Computed values

hexagonal Pt₂B in P6₃/mmc | optPBE-vdW | formation energy from the elements -0.2 eV/atom
triclinic NaAlSnTe₃Se in P1 | LDA | formation energy from the elements -0.5 eV/atom
GaAl3P2Sb2 in P-4m2, +1% uniaxial strain along [001] | PBEsol (remark: doubtful) | average ε_∞ 11.40 | direction-averaged n(0) 3.376
half-Heusler ScPdBi in F4̄3m | HSE06 | computed direct gap E_g,dir 0.568 eV
SnSiO4 in Cmmm | r²SCANh | computed bandgap energy 3.9 eV
orthorhombic Nb₃B₄ in Immm | PBEsol | lowest zone-center optical phonon frequency (negative if imaginary) 199.6 cm^-1
monoclinic Na₃TaSe₃S in Cm | r²SCAN+D3(BJ) | computed bandgap energy 2.6 eV
tetragonal BaIrRhC₂ in I4̄m2, with the lattice vectors of BaIrRhB₂ | PBEsol | basal-plane ρ_e-ph at 300 K 149.7 micro-ohm cm | phonon contribution to the c-axis resistivity at 300 K 66.00 micro-ohm cm | electron-phonon coupling strength λ 0.932 | average distance an electron travels between collisions at 300 K 3.158 nm
Sn5S2Te3 in Cm, +2% biaxial strain in the (001) plane, other dimensions held | r2SCAN | strain energy per atom -1.556 meV/atom | mean in-plane stress (negative in compression) 1.187 GPa
monoclinic MgPb₂Br₅Cl in Cm | DD-r²SCANH | computed bandgap energy 4.8 eV
monoclinic Al₄N₃P in Pm | PBEsol | hole conductivity effective mass (directional harmonic mean) 0.381 m_0 | polycrystalline shear modulus in the Voigt-Reuss-Hill approximation 81.82 GPa | E_VRH 208.4 GPa | Voigt-Reuss-Hill Poisson ratio ν_VRH 0.273 | H_V (empirical estimate) 12.36 GPa
rhombohedral Mn₂BiS in R3̄m | SevenNet-l3i5 (machine-learned potential) | polycrystalline shear modulus in the Voigt-Reuss-Hill approximation 19.36 GPa | E_VRH 53.70 GPa | C11 106.9 GPa | C12 73.83 GPa | C13 66.72 GPa | C33 89.67 GPa
monoclinic CaInGe in C2/m | PBEsol | computed bandgap energy 0.0 eV
hexagonal ordered Ta₀.₅Nb₁.₅CN in P6̄m2 | PET-OMat-S (machine-learned potential) | atomic volume 11 Å^3/atom
monoclinic CH₅NO₂ in Pc, under 4 GPa pressure | r²SCAN+D3(BJ) | cell parameter a 3.299 Å | b 4.475 Å | cell length c 8.764 Å | ρ 1.619 g/cm³ | mean nearest-neighbor separation 1.097 Å | shortest bond length from C to its first coordination sphere 1.104 Å; vs expt.: CH5NO2 (Pc): a = 3.775, b = 4.674, c = 9.095 Å (single crystal, 200 K, single-crystal X-ray diffraction, on the paper's own axes)
L12 PtPd3 in Pm-3m, -1% biaxial strain in the (001) plane | r2SCAN | density of states within about 0.2 eV of the Fermi energy 1.781 states/eV per atom | strain energy per atom 1.514 meV/atom | mean in-plane stress (negative in compression) -1.805 GPa